First-principles data

Formula  Symmetry  System  Functional  Result  lab value
Y2H3S  P4/nmm  -  r²SCAN+rVV10  computed band gap E_g 0.0 eV  -
Li3TaS4  I-42m  -  r²SCAN+rVV10  enthalpy of formation -1.3 eV per atom  -
Li2Ca2O3  R-3m  -  PBE0  computed direct band gap 7.22 eV; density ρ 2.96 g/cm3  -
LuNiSi  Pnma  -  r²SCAN  density ρ 9.11 g/cm3; ΔE vs. competing phases -36 meV atom⁻¹; energy of cohesion 5.42 eV per atom; density of states at the Fermi level 0.46 per eV per atom  -
Ca2LaYNi8  R3m  -  r²SCAN  enthalpy of formation -0.2 eV per atom  -
KCuSc2Te4  P2/m  -  r²SCAN+rVV10  mean atomic volume 29 Å^3/atom  -
CuGaCl4  C2221  -  r²SCAN  computed band gap E_g 2.2 eV  -
Nb2TeSe2O13(001)  C2  -  r²SCAN+rVV10  ionisation potential from a semi-local functional 8.96 eV; semilocal electron affinity χ = E_vac − E_C 5.88 eV  -
YPt3  P63/mmc  no spin  r²SCAN  density ρ 16.07 g/cm3; energy of cohesion 6.29 eV per atom; density of states at the Fermi level 0.877 per eV per atom  -
Cu: the Cu(111) surface with 1 Cu, 2 O and 1 S added, structure e35e62  -  -  Ours   (PBEsol)  energy difference ΔE with respect to the starting configuration -1.02 eV  -
cesium magnesium tribromide  P63/mmc  Se(Br)  r²SCAN+rVV10  room-temperature spectral width of the acceptor emission 0.48 eV; HR factor of the defect 29.6  -
ferroelectric sodium nitrite  -  -  r²SCAN  enthalpy of formation -0.9 eV per atom  formation enthalpy = -86.6 kcal/mol (298 K)
Zr3Tl2N2  P63mc  -  r²SCAN+rVV10  density ρ 9.90 g/cm3; ΔE vs. competing phases 118 meV atom⁻¹; energy of cohesion 5.73 eV per atom; density of states at the Fermi level 0.50 per eV per atom  -
U2ScTiSi2  P4/nmm  -  r²SCAN  enthalpy of formation -0.5 eV per atom  -
L12 TiNi3(111)  -  no spin  GGA-PBE  work function 4.9 eV  -
delafossite CuScO2  R-3m  -  r²SCAN  density ρ 4.59 g/cm3; ΔE vs. competing phases 10 meV atom⁻¹; energy of cohesion 5.99 eV per atom  -
cubic potassium hexabromostannate  Fm-3m  -  r²SCAN  density ρ 3.73 g/cm3; ΔE vs. competing phases 17 meV atom⁻¹; energy of cohesion 2.78 eV per atom  K2SnBr6 (phase not stated): density = 3.783 g/cm³
Cs2Zn5O6(001)  F222  -  r²SCAN+rVV10  ionization energy 3.0 eV  -
Zn3In2Se6  R3  -  r²SCAN+rVV10  density ρ 5.39 g/cm3; ΔE vs. competing phases 19 meV atom⁻¹; energy of cohesion 3.17 eV per atom  -
KCuZrSe3  Cmcm  -  HSE06  computed direct band gap 1.00 eV  band gap = 0.9 eV (powder, diffuse reflectance)
Ac8(AsO3)7(AsO4)  P1  -  r²SCAN  mean atomic volume 16 Å^3/atom  -
delafossite cuprous aluminate  R-3m  -  r²SCAN  density ρ 5.14 g/cm3; ΔE vs. competing phases -30 meV atom⁻¹; energy of cohesion 5.58 eV per atom  density = 5.104 g/cm³ (rhombohedral, X-ray)
KMo3Se3  P63/m  -  GGA-PBE  mean atomic volume 24 Å^3/atom  -
KLaSnH(010)  Cmcm  -  r²SCAN  surface energy γ 0.2 J/m²  -
CuAl5Se8  F-43m  -  r²SCAN+rVV10  mean atomic volume 21 Å^3/atom  -
Ca2IrB(10-10)  P-3m1  -  r²SCAN  work function 2.1 eV  -
Rb3Mg(PH2)2(PO4)  P-1  -  r²SCAN  computed band gap E_g 2.6 eV  -
SmRu2Al2B  P4/mmm  -  r²SCAN  enthalpy of formation -0.7 eV per atom  -
zirconium diphosphide  Pnma  -  r²SCAN  magnetization M 0.0 Bohr magnetons per atom  -
Ir3Ta (AuCu3 prototype, tantalum richness 0.35)  -  -  GGA-PBE  ⟨γ⟩ 2.84 J/m²; work-function spread across facets 220 meV  -
InGaO2Cl2  P2/c  -  r²SCAN+rVV10  density ρ 4.53 g/cm3; ΔE vs. competing phases 66 meV atom⁻¹; energy of cohesion 4.08 eV per atom  -
Cs3ScBr6  P21/c  -  HSE06  computed band gap E_g 4.8 eV  -